Formula  Symmetry  Functional  Result  experiment
SrIn2S4  Cmcm  r2SCAN+rVV10  average volume per atom 22.5 Å3/atom  SrIn2S4 (Fddd): volume 25.66 Å³/atom (diffraction)
Ca3U2Cl12  P-3  r2SCAN+rVV10  D_calc 4.14 g/cc; energy relative to the most stable decomposition products 22 meV per atom; cohesion energy 4.60 eV per atom  -